Calculated properties

- CdSiBr<sub>6</sub> (R-3): PBEsol elastic modulus C<sub>13</sub> 20.77 GPa, elastic modulus C<sub>33</sub> 63.96 GPa, elastic modulus C<sub>44</sub> 15.46 GPa, Poisson's ratio (Hill) 0.279, polycrystalline longitudinal elastic wave velocity v<sub>l</sub> 3.084 km/s, shear sound speed (polycrystalline) 1.708 km/s
- MgMnRh<sub>2</sub> (Fm-3m): HSE12 (remark: not the ground state) density of states N(E) averaged over approximately E<sub>F</sub> ± 0.2 eV 0.372 states/eV per atom, spin polarization near the Fermi level 13.57 %, largest on-site spin moment 4.297 Bohr magnetons
- MgZnMo<sub>2</sub>As<sub>4</sub> (P-3m1): r2SCAN E<sub>f</sub> -0.28 eV/atom
- KMg<sub>4</sub>Sb<sub>3</sub> (R-3m): WC (remark: doubtful: it includes the strain energy of another functional's geometry) E<sub>f</sub> -0.47 eV/atom
- Mg4PdCu2 (R-3m): HSE06 V/N 17.6 Å³ per atom
- Sc<sub>2</sub>MnIr<sub>2</sub>NiAl<sub>2</sub> (P-4m2): PBEsol bulk elastic modulus 160 GPa
- Ga<sub>2</sub>AlB<sub>2</sub>P<sub>5</sub> (R3m), R3m-ordered, unlike-pair fraction 29%: PBEsol relative energy taking the R3m atomic ordering with 14% unlike-species pairs as zero 6.817 meV per atom
- BaMgAg (P4/nmm): WC lowest optical phonon frequency at Γ (imaginary shown as negative) 57.23 cm^-1
- Cd<sub>3</sub>Hg<sub>3</sub>Se<sub>5</sub>Te (C2/m): MACE-MPA-0 (machine-learned potential) V/N 25.2 Å³ per atom
- C<sub>2</sub>H<sub>6</sub>Cl<sub>5</sub>SeTa (Cmc2<sub>1</sub>), biaxial ε<sub>∥</sub> = +1%, (001) plane: r2SCAN+D3(BJ) (remark: doubtful) CBM effective mass 5.11 m0
- ordered Ta<sub>2.75</sub>Nb<sub>0.25</sub>Cr (Pm-3m), +2% strain along [111], no Poisson relaxation: PET-OMat-S (machine-learned potential) strain energy per atom 4.488 meV per atom, tension-positive uniaxial stress 4.226 GPa
- Sr<sub>3</sub>Bi<sub>2</sub>Se<sub>4</sub>Te<sub>2</sub> (R-3m): rVV10 CBM effective mass 0.16 m0
- C6H20Cl2N2O10 (C2/c), at 1.5 GPa: HSE06+D3(BJ) theoretical E<sub>g</sub> (direct) 7.853 eV
- CoCu (Pmma), pressurized to 20 GPa: HSE06 theoretical bandgap energy 0.00 eV
- trigonal barium silicide (P-3m1), -2% axial strain in the [1-100] direction: HSE06 density of states N(E) averaged over approximately E<sub>F</sub> ± 0.2 eV 0.205 states/eV per atom, avg. Fermi velocity v<sub>F</sub> 6.719 10⁵ m/s
- Si5C2Ge3 (R3m): PBEsol E<sub>f</sub> 0.34 eV/atom
- wurtz-stannite MgCu<sub>2</sub>SiS<sub>4</sub>, biaxial ε<sub>∥</sub> = +1.5%, (100) plane: TASK theoretical E<sub>g</sub> (direct) 3.045 eV [experiment: unstrained MgCu2SiS4 (Pmn21): band gap 3.2 eV (powder, UV/Vis/NIR diffuse reflectance)]
- Mo<sub>7</sub>Co (R-3m): LDA (remark: not the ground state) density of states N(E) averaged over approximately E<sub>F</sub> ± 0.2 eV 1.068 states/eV per atom, spin polarization near the Fermi level -12.98 %, largest on-site spin moment 1.216 Bohr magnetons
- K2NiF4-type distrontium titanate, +1.5% axial strain in the [110] direction: PBEsol lowest optical phonon frequency at Γ (imaginary shown as negative) 99.09 cm^-1, direction-averaged optical dielectric constant 5.045, orientationally averaged refractive index in the long-wavelength limit 2.246 [experiment: unstrained Sr2TiO4 (I4/mmm): electronic permittivity 4.5 (powder, infrared reflectivity fit)]
- Zn<sub>3</sub>Al<sub>4</sub>Ga (R-3m), +3.6% [1-100]/[11-20] shear strain: optB88-vdW density of states N(E) averaged over approximately E<sub>F</sub> ± 0.2 eV 0.334 states/eV per atom, strain energy per atom 1.592 meV per atom, shear stress component 0.686 GPa
- MoNi<sub>3</sub> (Pmmn), biaxial ε<sub>∥</sub> = +0.8%, (001) plane: PBEsol theoretical bandgap energy 0.00 eV
- NbWCN (Pm), biaxial ε<sub>∥</sub> = -1.5%, (001) plane: r2SCAN lattice parameter a 5.349 Å, lattice parameter b 3.124 Å, lattice constant c 6.045 Å, crystal density 9.952 g/cm3, mean nearest-neighbour (NN) spacing 1.982 Å, shortest W–neighbor distance in the first coordination shell 1.944 Å
- CuGaTi<sub>2</sub>O<sub>6</sub> (R3): PBEsol (remark: doubtful) reciprocal of the direction-averaged inverse hole effective mass 4.082 m0
- krypton (Fm-3m), pressurized to 2 GPa: r2SCAN CBM effective mass 0.41 m0 [experiment: Kr (solid, Fm-3m) at ambient pressure: electron mass 0.5 m_e (from Wannier series of methyl iodide impurity, impurity absorption spectra)]